We ran PBEsol on CsAu [P-6m2] and found that its atomic volume is 44 Å³/atom. When CsAu (Pm-3m) is measured, the volume is 38.60 Å³/atom (293 K, diffraction).
We ran PET-OMAD-S (machine-learned potential) on La3YP4 [Pm-3m] and found that its polycrystalline shear modulus in the Voigt-Reuss-Hill approximation is 29.57 GPa, its aggregate Young's modulus Y (VRH) is 79.76 GPa, its maximum zone-centre phonon frequency ω$_{max}$ of the modelled cell is 203.4 cm-1, its mixing energy relative to LaP and YP in the Fm-3m structure is 31.99 meV/atom, its Poisson's ratio (Hill) is 0.349 and its aggregate compressional wave velocity V$_{P}$ is 5.020 km/s.
We ran r²SCAN on monoclinic N$_{3}$WZr$_{2}$ [C2/m] and found that its DOS within ~0.4 eV of E$_{F}$ is 0.360 states/eV per atom and its maximum zone-centre phonon frequency ω$_{max}$ of the modelled cell is 598.3 cm-1.
When tetragonal AgCd$_{4}$LaMg [P4/mmm] is calculated with PET-OMAD-S (machine-learned potential), the second-order elastic constant C$_{44}$ is 25.61 GPa, the Poisson's ratio (Hill) is 0.323, the aggregate compressional wave velocity V$_{P}$ is 3.376 km/s, the v$_{t}$ (polycrystal) is 1.727 km/s and the θ$_{D}$^el is 198.8 K.
We ran PBEsol on tetragonal AtLa$_{3}$O$_{4}$ [P4/mmm] and found that its wavenumber of the lowest-lying optical phonon at the Brillouin zone centre (negative if imaginary) is 37.59 cm-1, its average ε$_{∞}$ is 5.187, its long-wavelength refractive index n$_{∞}$ averaged over polarisation directions is 2.277 and its refractive index difference n$_{e}$ − n$_{o}$ is -0.197.
When tetragonal Co$_{4}$Rh [I4/m] is calculated with SevenNet-l3i5 (machine-learned potential), the atomic volume is 11 Å³/atom.
We ran PBEsol on monoclinic C$_{2}$TaZr$_{2}$ [C2/c] and found that its wavenumber of the lowest-lying optical phonon at the Brillouin zone centre (negative if imaginary) is 124.3 cm-1, its λ is 0.317 and its electronic mean free path ℓ at 300 K is 7.909 nm.
When orthorhombic AlMo$_{2}$Ru [Immm] is calculated with PBEsol, the compression modulus is 249 GPa.
We ran evGW0@r2SCAN on monoclinic CaClI [C2/m] and found that its theoretical electronic band gap is 7.0 eV.
We ran r²SCAN on monoclinic ordered Y$_{3}$Zn$_{2}$Al$_{0.5}$Ga$_{0.5}$ [C2/m] and found that its unit cell dimension a is 15.18 angstrom, its lattice constant b is 5.047 angstrom, its c is 8.755 angstrom, its mass per unit volume is 5.402 g/cc, its avg. NN distance r$_{NN}$ is 3.051 angstrom and its lattice parameter β (conventional cell) is 125.2 deg.
When Mg6SeSTe4 [C2/m] is calculated with PET-OMAD-S (machine-learned potential), the ΔE$_{f}$ is -1.0 eV per atom.
We ran r²SCAN on TaCuAl [I4mm] and found that its phonon-limited basal-plane resistivity at 300 K is 12.19 uOhm cm, its phonon resistivity ρ$_{ph}$ parallel to c at T = 300 K is 43.43 uOhm cm, its λ is 0.332 and its electronic mean free path ℓ at 300 K is 9.486 nm.
When trigonal CsF$_{6}$TlZr [P312] is calculated with PET-MAD-S 1.6 (machine-learned potential), the wavenumber of the lowest-lying optical phonon at the Brillouin zone centre (negative if imaginary) is -43.20 cm-1.
We ran MN12-SX on orthorhombic N$_{3}$VZn$_{2}$ [Cmc2$_{1}$] and found that its theoretical electronic band gap is 2.5 eV. Experiment gives N3VZn2 (alloy, P63mc) a band gap of 2.15 eV (film, optical transmittance edge).
When trigonal Al$_{4}$Cl$_{4}$S$_{3}$Se [P3m1] is calculated with rVV10 (remark: doubtful), the hole eff. mass (directional harmonic avg.) is 1.261 m0.
When triclinic Ag$_{2}$AuPd$_{2}$Sn [P1] is calculated with HSE06, the atomic volume is 17 Å³/atom.
We ran MACE-MPA-0 (machine-learned potential) on NaScCu2Cl6 [R-3] and found that its atomic volume is 25 Å³/atom.
When orthorhombic ordered Nb$_{0.5}$Ta$_{0.5}$Mo$_{2}$ [Cmmm] is calculated with HSE06, the DOS within ~0.2 eV of E$_{F}$ is 0.343 states/eV per atom, the polycrystalline shear modulus in the Voigt-Reuss-Hill approximation is 120.8 GPa, the aggregate Young's modulus Y (VRH) is 313.5 GPa, the Poisson's ratio (Hill) is 0.298, the aggregate compressional wave velocity V$_{P}$ is 6.101 km/s and the v$_{t}$ (polycrystal) is 3.272 km/s.
We ran r2SCAN+rVV10 on alpha-OPb [P4/nmm] (-1.5% [001] uniaxial strain) (remark: doubtful: the pseudopotential, basis or grid may have caused an error) and found that its c is 4.914 angstrom. In the lab, unstrained OPb (P4/nmm) shows a = 3.972, c = 5.018 Å.
We ran rVV10 on PH2F3 [Cmcm] and found that its wavenumber of the lowest-lying optical phonon at the Brillouin zone centre (negative if imaginary) is -32.79 cm-1.
We ran PBEsol+DMFT on PtNiGe2Si2 [R-3m] (-1.2% uniaxial strain along [0001]) and found that its largest paramagnetic-state d-shell local moment at long times is 0.022 μB, its maximum equal-time d-shell moment is 0.988 μB and its quasiparticle mass enhancement 1/Z is 1.057.
We ran HISS on cubic Mn$_{3}$Sn [Pm-3m] (remark: not the ground state) and found that its DOS within ~0.2 eV of E$_{F}$ is 0.430 states/eV per atom, its spin polarization near the Fermi level is -49.03 % and its highest spin moment of any atom is 4.561 μB. As measured, Mn3Sn (P63/mmc) has an ordered moment of 3 μB (for Mn, by neutron diffraction).
We ran r²SCAN on monoclinic ordered Cd$_{0.25}$Hg$_{0.25}$Zn$_{0.5}$Te [Cm] (-1% [100] uniaxial strain) and found that its E(ε) − E(0) is 0.617 meV/atom and its uniaxial stress (tension positive) is -0.621 GPa.
We ran PET-OMat-S (machine-learned potential) on Cs2YSbTe4 [P2/m] and found that its polycrystalline shear modulus in the Voigt-Reuss-Hill approximation is 14.61 GPa, its aggregate Young's modulus Y (VRH) is 36.66 GPa, its Poisson's ratio (Hill) is 0.255, its aggregate compressional wave velocity V$_{P}$ is 2.963 km/s, its v$_{t}$ (polycrystal) is 1.699 km/s and its θ$_{D}$^el is 163.7 K.